First-principles data

| Crystal | Symmetry | System | Theory | Remark | Result | measured |
|---|---|---|---|---|---|---|
| 9R-BaRuO3 | - | - | rVV10 | - | formation energy -2.03 eV atom⁻¹ | - |
| Cs2HgSn3S8 | P212121 | using the r2SCAN-rVV10 relaxed structure | LC-ωPBE | - | theoretical energy gap 7.49 eV | band gap = 2.72 eV (orthorhombic) |
| YbTe | Fm-3m | - | MS2 | - | average volume per atom 29.5 Å³ per atom | volume = 32.25 Å³/atom (diffraction) |
| PdPb2 | I4/mcm | - | optB88-vdW | - | average volume per atom 24.3 Å³ per atom | volume = 22.95 Å³/atom (diffraction) |
| HgF | I4/mmm | - | vdW-DF3-opt2 | - | theoretical minimum direct band gap 2.46 eV | - |
| AlB2-type HoB2 | - | - | BEEF-vdW | - | formation energy -0.61 eV atom⁻¹ | - |
| CsHoZnTe3 | Cmcm | - | DFT-HSE06 | - | average volume per atom 36.9 Å³ per atom | volume = 35.31 Å³/atom (153 K, diffraction) |
| Cu2CoSnS4 | I-42m | - | revPBE | - | μ_spin(Co) 2.03 μ_B | - |
| ScNi | Pm-3m | - | PET-OMATPES (a learned potential that was trained on r2SCAN), at its own relaxed structure and not DFT's | - | formation energy -0.45 eV atom⁻¹ | formation enthalpy = -89.3 kJ/mol (give or take 0.024, by direct synthesis calorimetry) |
| δ-TaN | - | - | DFT-HSE06 | - | formation energy -0.90 eV atom⁻¹ | TaN (phase not stated): formation enthalpy = -58.2 kcal/mol (298 K) |
| 2H-MoSe2 | P63/mmc | - | vdW-DF-cx | - | c33 52.5 GPa; c44 19.2 GPa; c66 71.2 GPa | C33 = 54.9 GPa (femtosecond pump-probe), C44 = 17.75 GPa (Raman spectroscopy), C66 = 71 GPa (single crystal, micro-Brillouin light scattering) |
| chalcopyrite CuInTe2 | - | - | DFT-PBEsol | - | formation energy -0.22 eV atom⁻¹ | formation enthalpy = -107.1 kJ/mol |
| wurtzite BeO | - | - | r2SCAN0 | - | TD 1311 K | Debye temperature = 1200 K (approximate) |
| Ni3Ti-type TiPd3 | - | - | r2SCAN+rVV10 | - | lattice parameter a 5.485 Å; c 8.960 Å | a = 5.49, c = 8.98 Å (DO24) |
| spinel FeCr2O4 | - | - | rev-vdW-DF2 | - | μ_spin(Fe) 3.07 μ_B; μ_spin(Cr) 2.32 μ_B | - |
| BaFe12O19 | P63/mmc | - | PBE+U | - | ω_max(Γ) with LO-TO splitting 665 1/cm | - |
| CsCl-type TmCd | Pm-3m | - | vdW-DF3-opt2 | - | average volume per atom 24.3 Å³ per atom | volume = 24.21 Å³/atom (diffraction) |
| Heusler Ni2MnSn | Fm-3m | - | vdW-DF3-opt2 | - | average volume per atom 13.5 Å³ per atom | volume = 13.85 Å³/atom (diffraction) |
| zincblende CdSe | - | - | HSE06+D3 | - | c33 68.1 GPa; c44 22.8 GPa; c66 22.8 GPa | - |
| cubic Sc2O3 | - | - | r2SCAN0 | - | εs 13.6 | static permittivity = 14 (bixbyite) |
| cubic PbF2 | - | - | PBE+D3 | of the electrons alone, at long wavelengths | refractive index (RI) 1.82; refractive index anisotropy (Δn) 0.000 | refractive index = 1.818 (cubic, single crystal, at 400 nm) |
| C15 Laves phase CeIr2 | - | - | vdW-DF-cx | - | lattice parameter a 7.544 Å | a = 7.571 Å (C15 Cu2Mg type) |
| Y5Si3 | P63/mcm | - | DFT-HSE06 | - | formation energy -0.80 eV atom⁻¹ | - |
| BaMnF4 | Cmc21 | - | HSEsol | - | bulk modulus B0 61 GPa | - |
| AlB2-type YSi2 | - | - | revPBE+D3 | - | lattice parameter a 4.031 Å; c 3.849 Å | a = 3.83, c = 4.14 Å (diffraction) |
| Ba2YGaTe5 | Cmc21 | on the r2SCAN+rVV10 structure | r2SCAN+rVV10 with independent particles and HSE06's gap, where absorption reaches 1 per μm | - | theoretical optical energy gap 1.23 eV | band gap = 1.08 eV (powder, diffuse reflectance) |
| CsOs2O6 | Fd-3m | - | RPBE | - | μ_spin(Os) 0.00 μ_B | - |
| vacancy-ordered double perovskite Rb2SnBr6 | Fm-3m | - | rev-vdW-DF2 | - | average volume per atom 33.5 Å³ per atom | - |
| alpha-Gd | - | - | rVV10 | in its own antiferromagnetic order | magnetization M 0.00 μB/atom | saturation moment per atom = 7.63 μB (hcp) |
| ZnWO4 | P2/c | - | r2SCANh | - | theoretical minimum direct band gap 4.24 eV | - |
| Cu3CdTi4O12 | Im-3 | - | B3LYP | - | average volume per atom 10.3 Å³ per atom | volume = 10.09 Å³/atom (diffraction) |
| Ge-I | - | - | rVV10 | - | ωTO(Γ) 262 1/cm; zone-centre longitudinal optic mode frequency 262 1/cm | zone-centre TO phonon = 301 cm⁻¹ (300 K), zone-centre LO phonon = 300 cm⁻¹ (diamond, degenerate with TO) |